We ran HSE06 on ErNaO6Ti2 [Pmn21, #31] (remark: 4f levels left out) and found that its computed minimum direct energy gap is 4.17 eV and its computed band gap with SOC is 4.10 eV.
We ran r²SCANh on Bi23Ge2O40Y [P1, #1] and found that its heat of formation is -1.42 eV per atom.
When BCdGaO4 [I-4, #82] is calculated with HSE06, the atomic volume is 11.8 Å³/atom.
We ran HSE06 on NaSbTe2 [R-3m] and found that its computed electronic band gap is 1.14 eV. In experiments on NaSbTe2 (alloy, Fm-3m), the band gap is 0.47 eV.
We ran the study of doping limits (r²SCAN, against HSE06's band edges) on CdCu2GeSTe3 [Cm, #8] and found that its CBM energy minus n-type Fermi-level pinning energy is 0.27 eV and its p-type pinning energy relative to the VBM is -0.10 eV.
We ran HSE06 on Na4P2Se6 [Cmce, #64] and found that its computed minimum direct energy gap is 3.00 eV and its computed band gap with SOC is 2.88 eV.
When Na2TlSb [Fm-3m] is calculated with G0W0 from r²SCAN (with r²SCAN's spin-orbit coupling added), the computed G0W0+SOC direct band gap is 0.43 eV and the computed E_g,dir − E_g (G0W0+SOC) is 0.05 eV.
When Bi4O18PbSi5 [Pm, #6] is calculated with r²SCANh, the computed electronic band gap is 3.22 eV.
We ran r²SCAN on N4Ta2Y [Pnma, #62] and found that its atomic volume is 11.7 Å³/atom.
We ran HSE06 on calcium ferrite-type In2O4Sr and found that its computed minimum direct energy gap is 3.52 eV. In experiments on it, the band gap is 3.6 eV (tunnel structure).
We ran DD-r²SCANH with spin-orbit coupling on SrSn3Se4 [Pm] and found that its DD-r²SCANH E_g(min. direct) − E_g(fundamental) is 0.05 eV.
We ran RPBE on the Ni3Ta2(1 1 0) surface [P4/nmm, #129] and found that its RPBE adsorption energy of H is -0.788 eV, its RPBE-calculated adsorption energy E_ads for CO is -2.34 eV and its relative adsorption energy E_ad(H) − E_ad(CO) at the RPBE level is 1.55 eV.
We ran r²SCAN+rVV10 on Cd3P3Pr [P63/mmc, #194] and found that its atomic volume is 23.8 Å³/atom. When it is measured, the volume is 23.51 Å³/atom (diffraction).
When γ-AgMgSb is calculated with r²SCAN, the computed electronic band gap is 0.00 eV. Measurements on AgMgSb (I-4c2) find a band gap of 0.16 eV (estimate from experiment).
We ran r²SCAN+rVV10 on the As4SiTe8(3 1 1) surface [F-43m, #216] and found that its surface energy σ is 0.30 J/m².
We ran r²SCAN+rVV10 on orthorhombic Bi2Se3 [Pnma] and found that its calculated density is 7.65 g/cm^3 and its cohesive energy (E_coh) is 3.07 eV per atom. Measurements on Bi2Se3 (R-3m) find a cohesive energy of 2.62 eV per atom (heats of formation). Measurements on Bi2Se3 (rhombohedral, R-3m) find a density of 7.66 g/cm³ (293 K).